Compound	Symmetry	Case	observed	Functional	Remark	Calculated band gap [eV]
AsAuO2	P2_1/m	+1.6% biaxial strain in the (001) plane, other dimensions held	-	mTASK	-	2.20
ordered W0.5Mo0.5Se2	P-6m2	-	W0.5Mo0.5Se2 (monolayer, P63/mmc): optical gap = 1.57 eV (monolayer, 300 K, photoluminescence)	SOGGA	-	0.93
Na2O4Te	I4/mmm	-	-	RS-DDH	-	4.39
Na4Cd2S2TeSe	Cm	-	-	HSE06	-	2.02
CdMg2S2Se	Cmc2_1	-	-	SCAN	-	2.89
Ta2NbSn2	P4/mbm	-	-	MS-PBEl	-	0.00
As3BiS6	P2_1/m	-	-	r2SCAN+D3(BJ)	-	1.01
Br3ClKOV	P1	+0.75% biaxial strain in the (001) plane	-	LDA	-	0.67
Ac2Lu2Te3S3	Cm	-	-	HSE06	-	1.00
ordered K0.5Na1.5S	P-4m2	-	-	DSH	-	4.57
rhombohedral KNbO3	-	+4.5% uniaxial strain along [11-20]	-	DD-r2SCANH	-	4.35
CdP2	Pna2_1	-1.2% biaxial strain in the (001) plane	unstrained CdP2 (phase not stated): band gap = 2.02 eV	HSE06	-	2.11
Ge2N8Si3Sn	R-3m	-	-	ωB97X	-	8.30
alpha-CuInSe2	-	-1.6% uniaxial strain along [110]	unstrained CuInSe2 (chalcopyrite, I-42d): band gap = 0.98 eV	r2SCAN+D3(BJ)-ATM	-	0.00
chalcopyrite AgAlSe2	I-42d	at 0.5 GPa	AgAlSe2 (I-42d) at ambient pressure: band gap = 2.55 eV	HLE16	-	2.52
ScAsS2	C2/c	-	-	OFR2	-	0.00
CuO3Si	Pmma	-3% uniaxial strain along [010]	unstrained CuO3Si (dehydrated dioptase, R-3): band gap = 3.52 eV (powder, 300 K, UV-VIS reflectance)	PBEsol+SOC	not the ground state	0.26
Cd2HgS3	Imm2	-	-	HSE06@PBE	-	1.45
ordered Mg0.5Cd0.5Pd	Fm-3m	-	-	PBEsol	-	0.00
C4HfMo3	Cmmm	on the lattice of HfTa3C4	-	HISS	-	0.00
AgNa2O4P	I-42m	-	-	r2SCAN0+SOC	-	4.36
Co3Ti4W	P4/mmm	-	-	HSE06	-	0.00
LiPSn	R-3m	-	-	r2SCAN+D3(BJ)	-	0.00
LaMo2N6Y	Pm	-2.4% uniaxial strain along [001]	-	LDA	-	1.27